Computed values

Zn₂SnO₄ in Pbam, orthorhombic was studied in r²SCAN, where its computed band-gap energy equals 1.95 eV.
Within HSE, ZrTiO4 in I-4m2 is found to have a computed band-gap energy of 3.69 eV. Experimentally, ZrTiO4 (alloy, Pbcn) has a band gap of 3.65 eV (diffuse reflectance at room temperature).